Calculated properties

## HfNi<sub>5</sub> (space group Cmmm, #65), (100) plane strained biaxially by +3%
PBEsol results
calculated band gap: 0.0 eV

## GaTlF<sub>6</sub> (space group R-3, #148)
HSE06 results
volume: 14 Å³ per atom

## Cu<sub>2</sub>Si (space group Fm-3m, #225)
PET-OMat-S (machine-learned potential) results
remark: without LO-TO splitting
highest zone-center phonon frequency: 324 cm⁻¹

## CaFeCoSiP (space group Imm2)
optB88-vdW results
volume: 15 Å³ per atom

## MnF<sub>3</sub> (manganese(III) fluoride) (space group R-3c, #167), using the CoF<sub>3</sub> cell parameters
TM results
largest spin moment on one atom: 3.730 μB
observed: unstrained MnF3 (monoclinic, C2/c): ordered moment 4 μB (for Mn, 4.2 K)

## Cs<sub>2</sub>TeI<sub>4</sub> (space group I4/mmm, #139)
LDA results
formation energy: -1.2 eV per atom

## GaN (gallium nitride) (space group P4<sub>2</sub>/mnm, #136)
PBEsol results
volume: 12 Å³ per atom
observed: GaN (P63mc): volume 11.52 Å³/atom (diffraction)

## Zr<sub>2</sub>MoSe<sub>3</sub>Te<sub>3</sub> (space group P3m1, #156)
rVV10 results
bulk modulus: 35 GPa

## LaCoNiGa<sub>5</sub> (space group Imm2, #44)
HSE06 results
calculated band gap: 0.0 eV

## PdNiTe<sub>4</sub> (space group P2/m, #10)
r²SCAN+D3(BJ) results
lowest optical phonon at the zone centre (negative if imaginary): 72.69 cm⁻¹

## MgZn<sub>3</sub>Se<sub>4</sub> (space group Amm2, #38)
r²SCAN results
mean electron effective mass: 0.16 electron masses

## LiPbNO (space group R3m, #160)
HSE06 results
calculated band gap: 0.7 eV

## LiNbOsSi (space group F-43m)
M11 results
calculated smallest direct gap: 6.335 eV

## Ga2Al5As2Sb5 (space group R3m)
r²SCAN results
volume: 27 Å³ per atom

## Ti<sub>4</sub>HfC<sub>4</sub> (space group I4/m, #87)
GFN1-xTB (tight binding) results
volume: 11 Å³ per atom

## WSiGe (space group P3212)
r²SCAN results
lowest optical phonon at the zone centre (negative if imaginary): 129.7 cm⁻¹

## CaZn<sub>2</sub>As<sub>2</sub> (space group P-3m1, #164)
PBEsol results
mean electron effective mass: 0.19 electron masses

## Sr<sub>2</sub>Pd (space group Fm-3m, #225)
PBEsol results
bulk modulus: 30 GPa

## AuBS<sub>2</sub> (space group I-42d, #122)
LDA results
volume: 15 Å³ per atom

## NbCo<sub>2</sub>Cu (space group P4/mmm, #123), using the NbRh<sub>2</sub>Cu cell parameters
OFR2 results
net magnetic moment: 0.0 μB per atom

## Li<sub>2</sub>BaGeSe<sub>2</sub>S<sub>2</sub> (space group Fmm2, #42), using the Li<sub>2</sub>PbGeSe<sub>2</sub>S<sub>2</sub> cell parameters
HSE06 results
calculated band gap: 2.7 eV

## ZrSn<sub>2</sub>Se<sub>4</sub>Te<sub>2</sub> (space group P3m1, #156), (0001) plane strained biaxially by -0.75%
rVV10 results
density of states within about 0.2 eV of the Fermi level: 0.245 states/eV per atom
energy relative to the unstrained cell: 0.888 meV/atom
mean in-plane stress, positive in tension: -0.661 GPa

## KLiZnSe<sub>2</sub> (space group I-4m2, #119)
r²SCAN results
volume: 23 Å³ per atom

## NbRuRhAl (space group I-4m2, #119), using the NbRuNiAl cell parameters
r²SCAN results
calculated band gap: 0.0 eV